{"formula": "LiB4F13", "sg": "P1", "xc": "evGW0", "calculated band gap [eV]": 14.90}
{"formula": "orthorhombic B2FeV", "sg": "#38", "xc": "r2SCAN", "calculated band gap [eV]": 0.00}
{"formula": "tetragonal Cu4F12Rb3", "sg": "#107", "xc": "r2SCAN", "calculated band gap [eV]": 0.00}
{"formula": "monoclinic AgO", "xc": "HSE06", "calculated band gap [eV]": 0.87, "experimental value": "band gap 1.1 eV (upper end of a quoted experimental range)"}
{"formula": "trigonal IrO6Sc2", "sg": "#149", "xc": "r2SCAN", "calculated band gap [eV]": 0.54}
{"formula": "BaPd2Zn", "sg": "R-3m", "xc": "r2SCAN", "calculated band gap [eV]": 0.00}
{"formula": "monoclinic Ag2K2Se4Sn", "sg": "#13", "xc": "r2SCAN+rVV10", "calculated band gap [eV]": 1.24, "experimental value": "Ag2K2Se4Sn (monoclinic): band gap 1.8 eV (single crystal)"}
{"formula": "tetragonal SbScTe", "sg": "#129", "xc": "r2SCAN", "calculated band gap [eV]": 0.00}
{"formula": "Pa2Ru2Sn", "sg": "I4/mmm", "xc": "r2SCAN", "calculated band gap [eV]": 0.00}
{"formula": "trigonal BaBiSnTe5Tl", "sg": "#156", "xc": "HSE06", "calculated band gap [eV]": 0.00}
{"formula": "tetragonal BiCl12Cs4Sb", "sg": "#123", "xc": "HSE06", "calculated band gap [eV]": 1.18}
{"formula": "tetragonal FeLiO2", "sg": "#92", "xc": "r2SCAN+U", "calculated band gap [eV]": 3.48}